Calculated properties

Compound  Symmetry  Functional  ΔE_f [eV/atom]  measured
Be2InSbN4  Pmn21  r2SCAN  -0.4  -
orthorhombic Sc3GaS (scandium gallium sulfide)  Pnma, #62  r2SCAN  -1.2  -
orthorhombic HoFeO3  -  r2SCAN+U  -2.9  formation enthalpy = -1364 kJ/mol (298.15 K, solid-state electrochemical cells and DSC)
cubic IrSbTe  P213, #198  r2SCAN+D4  -0.5  -
monoclinic Al3BN4  Cm, #8  HSE06  -1.2  -
HfNiGa  P-62m  r2SCAN  -0.7  -
Ni5Rh4  I4/mmm  PBEsol  0.0  -
orthorhombic YMnGaO5 (yttrium manganese gallium oxide)  Pbam, #55  r2SCAN  -2.7  -